Calculated properties

Q: What does DFT (PBEsol) give for hexagonal molybdenum tetraboride (MoB4) (P6_3/mmc, No. 194)?
A: The ΔH_f is -0.29 eV/atom.

Task: estimate the DSH result for rhombohedral MgCdZn3Se5 (R3m, No. 160).
Answer: calculated energy band gap 2.57 eV

Task: estimate the DFT (PBEsol) result for orthorhombic InB2As2Sb (Imm2, No. 44).
Answer: bulk modulus K 90 GPa

Task: estimate the DFT (PBEsol) result for rhombohedral InGaAl2O6 (R-3, No. 148).
Answer: electron band mass 0.31 mₑ

Task: estimate the PET-OMat-S (machine-learned potential) result for SrMgPdSi2 (F222).
Answer: volume 20.0 A^3/atom

Task: estimate the GFN1-xTB (tight binding) result for B4AsP3 (P-43m).
Answer: empirically estimated Vickers hardness 20.07 GPa, longitudinal acoustic velocity (polycrystalline average) 9.697 km/s, transverse wave speed c_T in a polycrystalline solid 6.097 km/s and θ_D from the mean sound velocity 866.7 K

Q: What does DFT (PBEsol) give for Sn2Si7C (R3m) (+1.5% biaxial strain in the (0001) plane)?
A: The DOS near E_F (about ±0.2 eV) is 0.112 states/eV per atom, the energy relative to the unstrained structure is 4.894 meV/atom and the average in-plane normal stress (+ tensile, − compressive) is 2.520 GPa.

Task: estimate the DFT (PBEsol) result for tetragonal ScAl5N6 (P-4m2, No. 115) (under biaxial strain of +1.6% in the (110) plane).
Answer: volume 11.2 A^3/atom

Task: estimate the MS0 result for tetragonal ZrNbSn (I4/mmm, No. 139) (under biaxial strain of +1% in the (110) plane).
Answer: volume 21.2 A^3/atom

Q: What does hybrid DFT (HSE06) give for Zn2ZrTiN4 (P2/m)?
A: The calculated energy band gap is 1.83 eV.

Q: What does MACE-MPA-0 (machine-learned potential) give for rock-salt magnesium monoxide?
A: The volume is 9.6 A^3/atom.
In the lab, it shows a volume of 9.34 Å³/atom (296 K, diffraction).

Task: estimate the PET-MAD-S 1.6 (machine-learned potential) result for orthorhombic HfNbCN (Pmma, No. 51).
Answer: ΔH_f -1.18 eV/atom

Task: estimate the r2SCAN+D3(BJ) result for TiTaSnSe6 (P3m1) (on the lattice of HfTaSnSe6).
Answer: DOS near E_F (about ±0.2 eV) 0.356 states/eV per atom

Q: What does DFT (r2SCAN) give for B19 TiNi (Pmma)?
A: The D_calc is 6.613 g cm⁻³, the nearest-neighbor distance averaged over all atoms is 2.522 Å, the cell parameter a is 4.089 Å, the lattice constant b is 2.853 Å, the cell length c is 4.587 Å and the avg. NN distance at the Ni site (12 neighbors) is 2.657 Å.
In experiments on TiNi (phase not stated), the density is 6450 kg/m³.

Task: estimate the hybrid DFT (HSE06) result for monoclinic BaHfAs2O8 (C2/m, No. 12).
Answer: D_calc 5.094 g cm⁻³, nearest-neighbor distance averaged over all atoms 1.800 Å, cell parameter a 8.729 Å, lattice constant b 5.563 Å, cell length c 7.980 Å and cell angle beta (conventional cell) 92.67 deg

Task: estimate the DFT (PBEsol) result for ZrV2Mo3 (Cmmm) (on the lattice of TiV2Mo3).
Answer: electron-phonon interaction constant lambda 0.505 and electron mean free path at room temperature 6.393 nm

Q: What does DFT (PBEsol) give for cubic ZrPtCuSn (F-43m, No. 216)?
A: The DOS near E_F (about ±0.2 eV) is 0.402 states/eV per atom, the average Fermi velocity is 5.669 10⁵ m/s, the Hill-averaged shear modulus G_H is 30.78 GPa, the E_Hill is 86.70 GPa, the elastic tensor component C11 is 172.4 GPa and the elastic tensor component C12 is 150.8 GPa.

Q: What does PBE0 give for rhombohedral ordered Mg0.4Zn0.6O (R3m, No. 160)?
A: The calculated minimum direct energy gap is 3.779 eV.
Measurements on Mg0.4Zn0.6O (alloy, wurtzite, P63mc) find an optical gap of 4.35 eV (film, 298 K, direct-gap plot, excitonic edge, barrier layer, optical transmittance).

Task: estimate the PET-OMat-S (machine-learned potential) result for Al5N4Sb (I-4m2).
Answer: volume 13.7 A^3/atom

Q: What does DFT (r2SCAN) give for orthorhombic Ga5BP6 (Pmm2, No. 25)?
A: The electron band mass is 0.48 mₑ.

Q: What does DFT (PBEsol) give for GaAl2BN4 (P3m1)?
A: The static relative permittivity is 11.6.

Task: estimate the DFT (PBEsol) result for monoclinic Ti2NbV2Fe (C2/m, No. 12) (under biaxial strain of -4.5% in the (100) plane).
Answer: DOS near E_F (about ±0.2 eV) 0.870 states/eV per atom, energy relative to the unstrained structure 53.02 meV/atom and average in-plane normal stress (+ tensile, − compressive) -13.19 GPa

Task: estimate the PET-OMat-S (machine-learned potential) result for tetragonal LaZn3Ga (I4mm, No. 107).
Answer: frequency of the lowest Γ-point optical mode (negative values denote imaginary frequencies) 54.95 cm^-1

Q: What does DFT (PBEsol) give for monoclinic CsTlIn2I4 (P2/m, No. 10) (-0.5% strain applied along the [010] axis)?
A: The energy relative to the unstrained structure is 0.028 meV/atom and the uniaxial stress (+ tensile, − compressive) is -0.041 GPa.